| compound | symmetry | case | method | remark | result | experiment |
|---|---|---|---|---|---|---|
| rock salt niobium nitride | - | - | DFT-PBEsol | - | volume 10.7 Å³/atom | volume = 10.57 Å³/atom (diffraction) |
| HgTiPt₂ | Fm3̄m, no. 225 | - | DFT-PBEsol | - | energy of formation -0.47 eV/atom | - |
| MoS2 | - | sheet, -1.6% biaxial strain in its plane | DFT-PBE | - | calculated smallest direct gap 1.889 eV | - |
| Au₂AsPO₈ | C2, no. 5 | +1.5% biaxial strain in the (001) plane | DFT-r2SCAN | - | calculated smallest direct gap 2.042 eV | - |
| MnPd2Sb | P4/mmm | P4/mmm order with 33% unlike pairs | PET-OMat-S (machine-learned potential) | - | energy relative to the Fm-3m order 64.22 meV/atom | - |
| trigonal tellurium | - | +0.75% biaxial strain in the (0001) plane | DFT-PBE | doubtful: the gap is so narrow that the bands may be crossed or inverted | calculated smallest direct gap 0.072 eV | unstrained Te (P3221): band gap = 0.33 eV |
| silicon | - | ultrathin sheet | DFT (LDA) | - | work function 4.65 eV | - |
| YSc2Al3N6 | Cm | - | PET-OMat-S+D3(BJ) (machine-learned potential) | - | lowest optical phonon at the zone centre (negative if imaginary) 71.72 cm⁻¹ | - |
| chalcopyrite zinc germanium phosphide | - | -3% biaxial strain in the (001) plane | DFT-PBE | - | hole mass (harmonic mean over directions) 0.186 m_e; energy relative to the unstrained cell 15.61 meV/atom; mean in-plane stress, positive in tension -4.157 GPa | unstrained ZnGeP2 (chalcopyrite, I-42d): hole mass = 0.5 m_e |
| LiCoSc₂ | Fm3̄m, no. 225 | on the lattice of LiRhSc2 | DFT (LDA) | doubtful: differences from other cells or methods may come from unequal k-meshes, smearings or other settings | lowest optical phonon at the zone centre (negative if imaginary) 131.4 cm⁻¹ | - |
| ordered BaZr₀.₅Ti₀.₅O₃ | P4mm, no. 99 | -3% biaxial strain in the (001) plane | B3LYP | - | calculated smallest direct gap 4.536 eV | - |
| ordered Hf₀.₂₅Zr₀.₇₅S₂ | R3̄m, no. 166 | - | MACE-MPA-0 (machine-learned potential) | without LO-TO splitting | top optical phonon 327 cm-1 | - |
| ordered Ga₀.₇₅Al₀.₂₅Te₀.₁₂₅Se₀.₈₇₅ | P3m1, no. 156 | +1% biaxial strain in the (10-10) plane | PBE+D3(BJ) | doubtful | mean electron mass 0.40 m_e | - |
| LaH3 | Fm-3m | +1% uniaxial strain along [110], other dimensions held | DFT-PBE | doubtful | density of states within about 0.2 eV of the Fermi level 0.023 states/eV per atom | - |
| silver chloride | F4̄3m, no. 216 | +3% uniaxial strain along [110], other dimensions held | DFT-PBE | - | static permittivity 8.2 | unstrained AgCl (Fm-3m): static permittivity = 11.1 |
| fluorite-type Al2Cu | Fm-3m | -0.5% biaxial strain in the (111) plane | DFT-PBE | - | density of states within about 0.2 eV of the Fermi level 0.284 states/eV per atom; mean Fermi velocity 11.28 10⁵ m/s; energy relative to the unstrained cell 0.511 meV/atom; mean in-plane stress, positive in tension -1.004 GPa | - |